{"formula": "chalcopyrite AgAlS₂", "case": "at 1.5 GPa", "xc": "r²SCAN", "volume [Å³ per atom]": 20.8, "experimental value": "AgAlS2 (I-42d) at ambient pressure: volume = 20.80 Å³/atom (diffraction)"}
{"formula": "ordered Na₂S₀.₅Se₀.₅", "sg": "P4/mmm", "xc": "PBEsol", "volume [Å³ per atom]": 24.4}
{"formula": "Mg1 Ni3 S4", "sg": "P4̄3m", "xc": "HSE06", "volume [Å³ per atom]": 16.8}
{"formula": "In1 N4 Sc1 Y2", "sg": "Cmmm", "case": "at 8 GPa", "xc": "vdW-DF", "volume [Å³ per atom]": 13.4}
{"formula": "Ga3 Rh3 Ti3 V1 W2", "sg": "Imm2", "xc": "r²SCAN", "remark": "not the ground state", "volume [Å³ per atom]": 14.8}
{"formula": "SrPdAgGe2", "sg": "F222", "xc": "r²SCAN", "volume [Å³ per atom]": 20.6}
{"formula": "ζ′-Au₅Sn", "case": "+1.5% strain applied along the [0001] axis", "xc": "HSE06", "volume [Å³ per atom]": 18.5, "experimental value": "unstrained Au5Sn (R32): volume = 17.88 Å³/atom (diffraction)"}
{"formula": "Hf1 Pt1 Zr1", "sg": "P4/nmm", "xc": "HSE06", "volume [Å³ per atom]": 19.6}
{"formula": "Cs1 N1 S3", "sg": "R3m", "xc": "HSE06", "volume [Å³ per atom]": 31.8}
{"formula": "PtNO2F6", "sg": "Cmmm", "case": "at 6 GPa", "xc": "LDA", "remark": "doubtful: the run may have ended in a false, metastable or unconverged electronic or spin state", "volume [Å³ per atom]": 10.2}
{"formula": "InAl2N3", "sg": "Imm2", "case": "+0.5% biaxial strain in the (010) plane", "xc": "PET-MAD-S 1.6 (machine-learned potential)", "volume [Å³ per atom]": 12.0}
{"formula": "Ti3 W1 Zn2", "sg": "P4/mmm", "xc": "PET-MAD-S 1.6 (machine-learned potential)", "volume [Å³ per atom]": 15.6}
{"formula": "PbAsO2I", "sg": "Cmcm", "xc": "r²SCAN", "volume [Å³ per atom]": 21.1}
{"formula": "Nb2 Si1", "sg": "I4/mcm", "xc": "PET-OMAD-S (machine-learned potential)", "volume [Å³ per atom]": 16.0}
{"formula": "Ag4 Au4 Ge1", "sg": "I4/mmm", "xc": "PBEsol", "volume [Å³ per atom]": 16.8}
{"formula": "Ba6 Co1 Ge3 Ni2", "sg": "Cm", "xc": "r²SCAN", "remark": "doubtful", "volume [Å³ per atom]": 36.4}
{"formula": "PtPd2", "sg": "P-3m1", "xc": "HSE06", "volume [Å³ per atom]": 14.9}
{"formula": "In2Ga3P4Sb", "sg": "R3m", "case": "-0.8% biaxial strain in the (0001) plane", "xc": "SOGGA", "volume [Å³ per atom]": 23.3}
{"formula": "Ag1 Cu1 Hg1 Si1 Te4", "sg": "I4̄", "xc": "PBEsol", "volume [Å³ per atom]": 28.9}
{"formula": "As1 Sn1", "sg": "P6₃/mmc", "xc": "r²SCAN", "volume [Å³ per atom]": 24.2}
{"formula": "Cu2 In2 O3 S1", "sg": "Cm", "xc": "SevenNet-0 (machine-learned potential)", "volume [Å³ per atom]": 15.1}
{"formula": "Al1 P1 Ru2", "sg": "P4/mmm", "xc": "rev-vdW-DF2", "volume [Å³ per atom]": 12.9}
{"formula": "F7 Rb1 Sc2", "sg": "Cmmm", "xc": "PET-MAD-S 1.6 (machine-learned potential)", "volume [Å³ per atom]": 14.3}
{"formula": "Hf3 N4 Ru1", "sg": "Cmmm", "xc": "HSE06", "remark": "doubtful: the cell's symmetry or starting geometry may have kept it from a lower structure", "volume [Å³ per atom]": 11.4}
{"formula": "Ga4P2AsSb", "sg": "P3m1", "xc": "TPSS", "volume [Å³ per atom]": 23.3}
{"formula": "CaMg2PAs", "sg": "P3m1", "xc": "LDA", "volume [Å³ per atom]": 21.3}
{"formula": "Co2ZnGe2", "sg": "P-3m1", "xc": "TM", "volume [Å³ per atom]": 13.0}
{"formula": "InAlPb2", "sg": "P4/mmm", "xc": "r²SCAN", "volume [Å³ per atom]": 27.1}
{"formula": "TiV3C4", "sg": "Pm-3m", "xc": "PBEsol", "volume [Å³ per atom]": 9.0}
{"formula": "wurtzite CdSe", "sg": "P6₃mc", "case": "(101̄0) biaxial strain, ε = -2%", "xc": "HSE06", "volume [Å³ per atom]": 28.5, "experimental value": "unstrained CdSe (P63mc): volume = 28.05 Å³/atom (diffraction)"}
{"formula": "H4 La4 S2 Se1 Te1", "sg": "C2/m", "case": "(001) biaxial strain, ε = +2.4%", "xc": "PBEsol", "volume [Å³ per atom]": 19.5}
{"formula": "Be1 Te2 Zn1", "sg": "Pmn2₁", "case": "+2.4% strain applied along the [001] axis", "xc": "PBEsol", "volume [Å³ per atom]": 25.0}